Simulation summary

Crystal  Symmetry  System  Method  Theoretical band gap [eV]  measured
Sr2SnS3  C2/c  -  HSE06 hybrid DFT  2.61  -
delafossite CoPdO2  R-3m  at p = 7.5 GPa  DFT-LDA  0.00  CoPdO2 (R-3m) at ambient pressure: band gap 0 eV (a metal, no gap)